Simulation summary

Ta2NbC3 [Immm] was studied in MACE-MPA-0 (machine-learned potential), where its formation enthalpy equals -0.61 eV atom⁻¹.
Pt<sub>5</sub>Hf [Cmmm, no. 65] was studied in PBEsol, where its electronic density of states near the Fermi level (within about 0.2 eV) equals 0.726 states/eV per atom, its shear modulus (VRH average) equals 96.76 GPa, its polycrystalline Young's modulus (Hill) equals 258.3 GPa, its Hill-averaged Poisson ratio equals 0.335, its longitudinal acoustic velocity (polycrystalline average) equals 4.362 km s⁻¹ and its transverse sound velocity v<sub>t</sub> of the polycrystalline aggregate equals 2.174 km s⁻¹.
SrHOBr [P63mc] was studied in HSEsol+SOC, where its Debye temperature Θ<sub>D</sub> from the average sound velocity equals 249.6 K.
Within vdW-DF, V2MnIr2Ru [I4mm] is found to have an electronic density of states near the Fermi level (within about 0.4 eV) of 1.185 states/eV per atom, a spin polarization around the Fermi energy of -21.68 % and a maximum spin magnetic moment on a single atom of 3.567 μ_B.
Within vdW-DF, In2Te3 [P21/m] is found to have a V/N of 39.5 Å³/atom. Experimentally, In2Te3 (F-43m) has a volume of 35.18 Å³/atom (diffraction).
Cu<sub>9</sub>Pd<sub>2</sub>Li [P-3m1, no. 164] was studied in LDA (remark: doubtful: it includes the strain energy of another functional's geometry), where its PdCu<sub>3</sub>–LiCu<sub>3</sub> mixing energy (Pm-3m endmembers as reference) equals -11.15 meV/atom.
Within PBEsol, ordered AgGa<sub>0.5</sub>In<sub>0.5</sub>S<sub>2</sub> [I-4, no. 82] (remark: without LO-TO splitting) is found to have a highest Γ-point phonon frequency of 335 cm⁻¹.
Within PBEsol, ordered AlSb<sub>0.25</sub>As<sub>0.75</sub> [P-43m, no. 215] is found to have a V/N of 24.3 Å³/atom.
Within HISS+SOC, RaSrBiAsO6 [R3] (on the lattice of BaSrBiAsO6) is found to have a calculated E<sub>g</sub> of 2.91 eV.
Within PET-OMAD-S (machine-learned potential), TiSi2-type Al<sub>2</sub>Ru is found to have a bulk elastic modulus of 165 GPa.
Within HSE06+D3(BJ), 1T-SnSe<sub>2</sub> [P-3m1, no. 164] (biaxial ε<sub>∥</sub> = +3%, (0001) plane) is found to have a calculated minimum direct energy gap of 1.104 eV. As measured, unstrained SnSe2 (P-3m1) has a smallest direct gap of 1.62 eV (optical measurement).
Within rVV10, SnSiC<sub>3</sub> [R-3m, no. 166] is found to have a V/N of 12.4 Å³/atom.
Within PBEsol, Nb [Fddd] (+1.5% biaxial strain in the (010) plane) is found to have a largest Nb–ligand distance in the first coordination shell of 2.965 Å and a perpendicular strain ε<sub>⊥</sub> along the (010) normal of -1.815 %.
Within DD-r2SCANH, Sc2Hf2O7 [C2/m] (on the lattice of In2Hf2O7) is found to have a calculated E<sub>g</sub> of 7.18 eV.
Within HISS+SOC, SrBa<sub>2</sub>NP [P4/mmm, no. 123] is found to have a calculated E<sub>g</sub> of 0.75 eV.
Zr6In2N [Fm-3m] (on the lattice of Ti6In2N) was studied in LDA, where its electronic density of states near the Fermi level (within about 0.2 eV) equals 0.837 states/eV per atom.
Al<sub>2</sub>GaInN<sub>3</sub>Sb [Pm, no. 6] was studied in PBEsol, where its electronic density of states near the Fermi level (within about 0.2 eV) equals 0.196 states/eV per atom.
MgGa2GeN4 [I-42m] (on the lattice of MgGa2SnN4) was studied in r²SCAN, where its average nearest-neighbour interatomic distance equals 1.966 Å and its average Ge-site bond length (4 nearest neighbors) equals 1.916 Å.
Within r²SCAN, Al5NP4 [Imm2] is found to have a lowest zone-center optical phonon frequency (negative if imaginary) of 116.9 cm⁻¹, a lattice thermal conductivity at room temperature, averaged over x, y and z of 26.68 W/(m K) and an average κ<sub>L</sub> at room temperature (isotopically pure) of 26.68 W/(m K).
Mg2Cd2STe3 [Cm] (at 0.5 GPa) was studied in PBEsol, where its V/N equals 30.5 Å³/atom.
ordered ZnSe<sub>0.125</sub>Te<sub>0.875</sub> [P-4m2, no. 115] was studied in Stillinger-Weber (force field), where its V/N equals 27.6 Å³/atom.
Within HSE06, AlInBP<sub>3</sub> [Cm, no. 8] is found to have a lattice constant a of 12.44 Å, a unit cell dimension b of 3.670 Å, a length of lattice vector c of 5.416 Å, a volumetric mass density of 3.666 g cm⁻³, an average nearest-neighbour interatomic distance of 2.149 Å and an average distance d<sub>avg</sub> from Al to the 4 nearest atoms of 2.353 Å.
Within PBEsol, baddeleyite-type TiO<sub>2</sub> (+4.5% [100]/[010] shear strain) is found to have a calculated E<sub>g</sub> of 2.26 eV. In experiments on unstrained TiO2 (anatase, I41/amd), the band gap is 3.23 eV.
ordered W<sub>0.5</sub>Mo<sub>0.5</sub>Ge<sub>2</sub> [C2/m, no. 12] was studied in r²SCAN, where its volumetric mass density equals 10.49 g cm⁻³, its average nearest-neighbour interatomic distance equals 2.667 Å, its lattice constant a equals 8.833 Å, its unit cell dimension b equals 3.321 Å, its length of lattice vector c equals 6.642 Å and its cell angle beta (conventional cell) equals 112.1 deg.
Within optPBE-vdW, Si5C [P3m1] is found to have a V/N of 17.2 Å³/atom.
Within vdW-DF3-opt1, ordered In<sub>0.5</sub>Ga<sub>0.5</sub>S<sub>0.5</sub>Se<sub>0.5</sub> [R3m, no. 160] is found to have a formation enthalpy of -0.55 eV atom⁻¹.
Ga<sub>3</sub>Y<sub>6</sub>Zn<sub>2</sub>Si [I4mm, no. 107] was studied in r²SCAN, where its volumetric mass density equals 5.562 g cm⁻³, its average nearest-neighbour interatomic distance equals 3.057 Å, its lattice constant a equals 5.011 Å, its length of lattice vector c equals 21.44 Å and its average Zn-site bond length (14 nearest neighbors) equals 3.266 Å.
Co2PtNiAl2 [P4mm] was studied in r²SCAN, where its net magnetization equals 0.26 μB per atom.
Zn<sub>2</sub>Ti<sub>3</sub>Si [P4/mmm, no. 123] was studied in HSE06, where its bulk elastic modulus equals 122 GPa.
InAu<sub>2</sub>Pt [I-4m2, no. 119] was studied in LDA, where its formation enthalpy equals -0.21 eV atom⁻¹.
Within r2SCAN+D3(BJ), SnMgSeO<sub>6</sub> [P312, no. 149] is found to have a static k value of 10.7.
Within PBEsol, ZnHg<sub>2</sub>SeTe<sub>2</sub> [Imm2, no. 44] (uniaxial strain ε = -2.4% along [100]) is found to have a V/N of 29.9 Å³/atom.